Calculated properties

We ran r²SCAN on BiSc2O2 [#139] and found that its G is 35.6 GPa, its elastic modulus (E) is 93.7 GPa, its Poisson ratio (ν) is 0.32, its crystallographic density Dx is 6.42 g/cm^3, its B is 83.2 GPa and its universal anisotropy is 2.4. When C12H8Eu2N4O14 [#15] is calculated with r²SCAN+rVV10, the G is 15.2 GPa, the elastic modulus (E) is 38.7 GPa, the Poisson ratio (ν) is 0.27, the crystallographic density Dx is 2.74 g/cm^3, the B is 25.3 GPa and the universal anisotropy is 3.7. We ran r²SCAN on barium lanthanum indate (BaLaInO4) [#29] and found that its G is 43.7 GPa, its elastic modulus (E) is 116 GPa, its Poisson ratio (ν) is 0.32, its crystallographic density Dx is 6.58 g/cm^3, its B is 110 GPa and its universal anisotropy is 0.23. We ran r²SCAN on V2CrIr2CuAl2 [#115] and found that its G is 102 GPa, its elastic modulus (E) is 261 GPa, its Poisson ratio (ν) is 0.28, its crystallographic density Dx is 10.3 g/cm^3, its B is 198 GPa and its universal anisotropy is 0.82. When Ni3Mo2O8(SeO3) [P-1] is calculated with r²SCAN+U, the G is 56.5 GPa, the elastic modulus (E) is 147 GPa, the Poisson ratio (ν) is 0.30, the crystallographic density Dx is 5.16 g/cm^3, the B is 122 GPa and the universal anisotropy is 0.27. We ran r²SCAN on TiFe5Al4 [#123] and found that its G is 97.5 GPa, its elastic modulus (E) is 237 GPa, its Poisson ratio (ν) is 0.22, its crystallographic density Dx is 5.83 g/cm^3, its B is 138 GPa and its universal anisotropy is 0.28. We ran r²SCAN on CaHfTaIr2 [#119] and found that its G is 47.5 GPa, its elastic modulus (E) is 129 GPa, its Poisson ratio (ν) is 0.36, its crystallographic density Dx is 12.3 g/cm^3, its B is 149 GPa and its universal anisotropy is 0.32. When Co5O8 [#5] is calculated with r²SCAN+U, the G is 73.4 GPa, the elastic modulus (E) is 192 GPa, the Poisson ratio (ν) is 0.31, the crystallographic density Dx is 5.46 g/cm^3, the B is 167 GPa and the universal anisotropy is 0.30. We ran r²SCAN+rVV10 on C11H15N5S [P-1] and found that its G is 6.0 GPa, its elastic modulus (E) is 15.9 GPa, its Poisson ratio (ν) is 0.32, its crystallographic density Dx is 1.42 g/cm^3, its B is 13.5 GPa and its universal anisotropy is 2.2. When YAu4Zn2 [#139] is calculated with r²SCAN, the G is 24.8 GPa, the elastic modulus (E) is 69.9 GPa, the Poisson ratio (ν) is 0.41, the crystallographic density Dx is 13.2 g/cm^3, the B is 125 GPa and the universal anisotropy is 1.5. When Ca2Ni2Ga [#71] is calculated with r²SCAN, the G is 31.4 GPa, the elastic modulus (E) is 80.1 GPa, the Poisson ratio (ν) is 0.28, the crystallographic density Dx is 4.60 g/cm^3, the B is 57.8 GPa and the universal anisotropy is 0.45. When RuCu3Zn4 [P4/mmm] is calculated with r²SCAN, the G is 47.3 GPa, the elastic modulus (E) is 128 GPa, the Poisson ratio (ν) is 0.36, the crystallographic density Dx is 9.05 g/cm^3, the B is 150 GPa and the universal anisotropy is 6.9. We ran r²SCAN on TaFeRh6 [#123] and found that its G is 142 GPa, its elastic modulus (E) is 362 GPa, its Poisson ratio (ν) is 0.27, its crystallographic density Dx is 12.7 g/cm^3, its B is 265 GPa and its universal anisotropy is 0.53. We ran r²SCAN+rVV10 on C5H8CuO5 [#14] and found that its G is 12.5 GPa, its elastic modulus (E) is 32.0 GPa, its Poisson ratio (ν) is 0.29, its crystallographic density Dx is 2.16 g/cm^3, its B is 21.8 GPa and its universal anisotropy is 5.0. When calcium metavanadate (CaV2O6) [#15] is calculated with r²SCAN, the G is 18.9 GPa, the elastic modulus (E) is 48.6 GPa, the Poisson ratio (ν) is 0.29, the crystallographic density Dx is 2.75 g/cm^3, the B is 37.1 GPa and the universal anisotropy is 2.2. As measured, CaV2O6 (C2/m) has a bulk modulus of 49.1 GPa (powder, high-pressure synchrotron X-ray diffraction). We ran r²SCAN on Y3Mg3AuAl2 [#189] and found that its G is 41.4 GPa, its elastic modulus (E) is 103 GPa, its Poisson ratio (ν) is 0.24, its crystallographic density Dx is 4.68 g/cm^3, its B is 65.5 GPa and its universal anisotropy is 0.79. When CaBi2MnO6 [#146] is calculated with r²SCAN+U, the G is 21.4 GPa, the elastic modulus (E) is 59.8 GPa, the Poisson ratio (ν) is 0.40, the crystallographic density Dx is 7.54 g/cm^3, the B is 94.6 GPa and the universal anisotropy is 14. We ran r²SCAN on Rb3K2TlF6 [#12] and found that its G is 14.9 GPa, its elastic modulus (E) is 39.0 GPa, its Poisson ratio (ν) is 0.30, its crystallographic density Dx is 4.29 g/cm^3, its B is 33.2 GPa and its universal anisotropy is 1.2. We ran r²SCAN on Zr2Ni2Cu [#71] and found that its G is 50.3 GPa, its elastic modulus (E) is 136 GPa, its Poisson ratio (ν) is 0.35, its crystallographic density Dx is 7.82 g/cm^3, its B is 154 GPa and its universal anisotropy is 0.45. We ran r²SCAN on Fe6PdPt5 [#71] and found that its G is 84.3 GPa, its elastic modulus (E) is 223 GPa, its Poisson ratio (ν) is 0.32, its crystallographic density Dx is 14.1 g/cm^3, its B is 210 GPa and its universal anisotropy is 0.94. We ran r²SCAN+U on SrV3O7 [#62] and found that its G is 29.9 GPa, its elastic modulus (E) is 72.4 GPa, its Poisson ratio (ν) is 0.21, its crystallographic density Dx is 3.88 g/cm^3, its B is 20.3 GPa and its universal anisotropy is 6.4. We ran r²SCAN on YCrSe3 [#62] and found that its G is 40.2 GPa, its elastic modulus (E) is 101 GPa, its Poisson ratio (ν) is 0.25, its crystallographic density Dx is 5.82 g/cm^3, its B is 64.3 GPa and its universal anisotropy is 0.73. When Cu2In [Fd-3m] is calculated with r²SCAN, the G is 55.7 GPa, the elastic modulus (E) is 145 GPa, the Poisson ratio (ν) is 0.30, the crystallographic density Dx is 9.17 g/cm^3, the B is 120 GPa and the universal anisotropy is 0.07. We ran r²SCAN on Ta6FeAs2 [#189] and found that its G is 90.6 GPa, its elastic modulus (E) is 239 GPa, its Poisson ratio (ν) is 0.32, its crystallographic density Dx is 14.6 g/cm^3, its B is 216 GPa and its universal anisotropy is 0.02.